Simulation summary

Calculations on AgMg14Sb (P-6m2) (under uniaxial strain of -2% in the [0001] direction) with SevenNet-l3i5 (machine-learned potential) yield a volume of 22.3 Å^3/atom.
Calculations on HP3-S2Si with PBEsol+D3 yield a volume of 20.3 Å^3/atom. Experimentally, it has a volume of 21.34 Å³/atom (diffraction).
With r²SCAN+D3(BJ), we obtain for AgGaSSe (P-6m2) a volume of 24.3 Å^3/atom.
Calculations on TaNbN2 (P-6m2) with DFT-PBE yield a volume of 10.9 Å^3/atom.
Calculations on brookite (O2Ti) with rigid-ion Morse (force field) yield a volume of 10.8 Å^3/atom. As measured, it has a volume of 10.72 Å³/atom (diffraction).
With DFT-r2SCAN, we obtain for Mo (Im-3m) a volume of 15.7 Å^3/atom. Experiment gives Mo (Im-3m) a volume of 15.57 Å³/atom (diffraction).
With PET-MAD-S 1.6 (machine-learned potential), we obtain for OS3Tl2Y2 (Pm) ((001)-plane biaxial strain: +1%) a volume of 25.0 Å^3/atom.
Calculations on karrooite (MgTi2O5) (Cmcm) with rigid-ion Morse (force field) yield a volume of 11.7 Å^3/atom. In experiments on it, the volume is 11.37 Å³/atom (diffraction).
Calculations on MgPb (Pmma) with EAM (force field) (remark: doubtful: it relaxed to a cell whose proportions differ from the given one's by over 8%) yield a volume of 25.7 Å^3/atom.
With optB88-vdW, we obtain for ordered W0.25Mo0.75Se2 (Pmm2) ((010)-plane biaxial strain: -1.5%) a volume of 20.9 Å^3/atom.
Calculations on SrTiO3 (Amm2) with PET-OMat-S (machine-learned potential) yield a volume of 12.4 Å^3/atom. Experiment gives SrTiO3 (Pm-3m) a volume of 11.85 Å³/atom (diffraction).
Calculations on S2SeZn3 (P3m1) (P3m1 ordered phase, 17% dissimilar pairs) with DFT-r2SCAN yield a volume of 20.6 Å^3/atom.
With MACE-MPA-0 (machine-learned potential), we obtain for TaNb3C4 (Cmmm) (-2% biaxial strain in the (001) plane) a volume of 11.1 Å^3/atom.
Calculations on FeIrMn2 (Fm-3m) with DFT-PBE yield a volume of 12.6 Å^3/atom.
With PET-MAD-S 1.6+D3(BJ) (machine-learned potential), we obtain for Be3Cd3SSe5 (P3m1) ((0001)-plane biaxial strain: -4.5%) a volume of 20.3 Å^3/atom.
Calculations on CrH3K (Pm-3m) with PET-OMat-S (machine-learned potential) yield a volume of 11.8 Å^3/atom.